First-principles data

crystal & symmetry & system & theory & V/N [Å^3/atom] & experiment \\
\hline
ScTaAg2Ga2 & Pmc21 & - & r2SCAN meta-GGA & 17.3 & - \\
TiRh3 & Pm-3m & - & GGA-PBE & 14.3 & volume 13.96 Å³/atom (diffraction) \\
L12 Pt3Sn & - & - & GGA-PBE & 16.9 & volume 16.00 Å³/atom (diffraction) \\
cubic barium zirconium oxide & Pm-3m & +2.25% uniaxial deformation along [001] & GGA-PBE & 15.3 & unstrained BaZrO3 (Pm-3m): volume 14.73 Å³/atom (diffraction) \\
TiPt2Se6 & P-3m1 & - & PBE+D3(BJ) & 20.5 & - \\
Ba3Y2O5F2 & I4/mmm & - & LAK & 18.5 & - \\
MgCu2VO4 & P-6m2 & -1.5% biaxial strain parallel to (0001) & GGA-PBE & 11.5 & - \\
Na2AuP & Cmcm & - & PBE+D3 & 21.1 & - \\
Li2AuP & P63/mmc & - & GGA-PBEsol & 15.0 & - \\
Sb2Se2Te & R-3m & -1.5% uniaxial deformation along [1-100] & PBE+D3(BJ) & 27.7 & unstrained Sb2Se2Te (R3m): volume 28.79 Å³/atom (diffraction) \\
Ga7As6Sb & I-4m2 & - & PET-OMat-S (machine-learned potential) & 24.7 & - \\
Sr2NiAl3O8 & P21 & - & PBE+U & 14.3 & - \\